## Ga$_{3}$Al$_{2}$Sb$_{3}$Se$_{3}$ (Pmm2, No. 25)
PET-OMat-S (machine-learned potential) results
bulk elastic modulus: 31 GPa

## (100) Li$_{2}$KSb surface (Pmmn, No. 59), 14.2 Å thin film
WC results
E$_{vac}$ − E$_{CBM}$: 2.79 eV

## Fe3SnGe, (10-11) film, about 8 Å thick (on the ordered crystal's own axes)
BLYP results
work function: 4.01 eV

## ordered Ba$_{0.5}$Ca$_{0.5}$ZnSn (C2/m, No. 12)
vdW-DF3-opt1 results
density of states N(E) averaged over approximately E$_{F}$ ± 0.4 eV: 0.268 states/eV per atom

## PdMg$_{3}$ (P6$_{3}$/mmc, No. 194)
DFT-HSE06 results
density of states N(E) averaged over approximately E$_{F}$ ± 0.2 eV: 0.388 states/eV per atom

## (001) MoTi$_{2}$Ge$_{2}$Si$_{4}$ surface (C222, No. 21), 13.1 Å thin film
DFT-PBEsol results
work function: 3.80 eV

## (10-10) Ti$_{2}$Si surface (P6$_{3}$/mmc, No. 194), 11.4 Å thin film
HSEsol results
work function: 4.17 eV

## Ba2NiZn (R3m)
DFT-r2SCAN results
formation energy: -0.10 eV/atom

## ordered Cs$_{1.5}$Rb$_{0.5}$Te$_{0.5}$S$_{0.5}$Se$_{2}$ (Cm, No. 8)
DFT-PBEsol results
cell volume per atom: 35.9 Å^3/atom

## ordered Hf$_{0.25}$Zr$_{0.75}$Sb$_{0.5}$P$_{0.5}$ (P3m1, No. 156)
MS-PBEl results
density of states N(E) averaged over approximately E$_{F}$ ± 0.4 eV: 0.285 states/eV per atom

## potassium oxide (P4$_{2}$/mnm, No. 136)
SevenNet-0+D3(BJ) (machine-learned potential) results
cell volume per atom: 25.6 Å^3/atom
measured: K2O (Fm-3m): volume = 22.22 Å³/atom (diffraction)

## Ag2CuInS4 (I-4), (100) surface, 5.6 Å film
r2SCAN+D3(BJ)-ATM results
E$_{vac}$ − E$_{CBM}$: 4.40 eV

## A15 Cr3Rh (Pm-3n), Ti substituting for Cr, 1 in 24
DFT-r2SCAN results
remark: doubtful: it includes the strain energy of another functional's geometry
ΔE$_{sub}$: -4.00 eV

## Sr2AlNbO6 (Fm-3m), Be substituting for Al, 1 in 4
SevenNet-l3i5 (machine-learned potential) results
ΔE$_{sub}$: 3.92 eV

## (110) half-Heusler BiNiZr surface, 4.4 Å thin film
DFT-HSE06 results
remark: doubtful: it includes the strain energy of another functional's geometry
surface energy σ: 1.18 J/m2

## CaMnF6 (Fm-3m), (001) surface, 8.1 Å film
PBEsol+U results
remark: doubtful: it includes the strain energy of another functional's geometry
surface energy σ: 0.32 J/m2

## zinc tin antimonide (I-42d, No. 122)
vdW-DF3-opt1 results
calculated HOMO-LUMO gap: 0.102 eV

## Sn$_{5}$AgSr$_{2}$ (I4mm, No. 107), neutral H$_{i}$, 32-atom supercell, referenced to the pure elements
PET-OMat-S (machine-learned potential) results
formation energy: 0.23 eV

## ordered Hf$_{0.75}$Zr$_{0.25}$S$_{1.75}$Se$_{0.25}$ (Pm, No. 6), neutral V$_{S}$ (site 4 of 7), 24-atom supercell
r2SCAN+D3(BJ) results
remark: doubtful: the moment doesn't fit the electron count, so bands are partly filled on this k-mesh
net magnetic moment of the simulation cell (spin only): 1.605 Bohr magnetons
largest atomic spin magnetic moment: 0.173 Bohr magnetons

## CoBa$_{2}$N$_{2}$, (001)-oriented film, thickness: approx. 13 Å, indexing: ordered cell, substitution: P for outermost N
DFT-PBEsol results
calculated energy band gap: 0.00 eV

## Ti$_{3}$Te (Pm-3n, No. 223), neutral B$_{i}$, supercell of 32 atoms, under titanium-rich conditions
PET-OMat-S (machine-learned potential) results
formation energy: 1.57 eV

## Al$_{3}$FeLa$_{3}$Si$_{2}$ (P31m, No. 157), Ge$_{Si}$, substituted fraction x = 1/6
r2SCAN-L results
density of states N(E) averaged over approximately E$_{F}$ ± 0.4 eV: 0.540 states/eV per atom

## (10-10) TiCr$_{2}$Ag$_{2}$Se$_{6}$ surface (P-31m, No. 162), 10.8 Å thin film
DFT-HSE06 results
E$_{vac}$ − E$_{VBM}$: 5.54 eV

## CuAu-ordered CuInS2 (P-4m2)
B1WC results
calculated max. energy gap near E$_{F}$: 1.028 eV
calculated HOMO-LUMO gap: 1.028 eV
measured: CuInS2 (chalcopyrite): band gap = 1.5 eV (direct, rounded value)

## RuAg (R-3m, No. 166)
DFT (LDA) results
density of states N(E) averaged over approximately E$_{F}$ ± 0.2 eV: 1.353 states/eV per atom
average band velocity magnitude at E$_{F}$: 3.597 10⁵ m/s

## Ba4CuZn (P4/mmm), (101) surface, 11.5 Å film
DFT-r2SCAN results
mean distance to the closest neighbouring atom: 3.269 Å
separation of the film's two opposite outermost atomic planes: 12.12 Å
min. internuclear distance: 3.106 Å

## SnSi$_{2}$Ge$_{3}$ (P6$_{3}$mc, No. 186), neutral V$_{Si}$ (site 2 of 2), 36-atom supercell, referenced to the pure elements
TPSS results
remark: doubtful: it includes the strain energy of another functional's geometry
formation energy: 0.15 eV

## (110) AgScSrSeTe$_{2}$ surface (Cmcm, No. 63), 8.1 Å thin film
DFT (LDA) results
E$_{vac}$ − E$_{VBM}$: 5.10 eV

## ZnMg$_{5}$O$_{6}$ (R32, No. 155), P$_{O}$ (site 1 of 3), substituted fraction x = 1/24
DFT-r2SCAN results
ΔE$_{sub}$: 8.79 eV

## (010) Co$_{6}$FeMn$_{5}$ surface (Cmmm, No. 65), 11.9 Å thin film
DFT-PBEsol results
surface energy σ: 2.80 J/m2

## Cu$_{2}$MgSe$_{2}$, (11-20)-oriented film, thickness: approx. 8 Å, indexing: ordered cell, substitution: S for outermost Se
mBEEF results
E$_{vac}$ − E$_{VBM}$: 5.12 eV

## Mg5GaSn (P4/mmm), neutral Ga-on-Sn antisite, 28-atom cell, from the pure elements
PET-MAD-S 1.6 (machine-learned potential) results
formation energy: 0.13 eV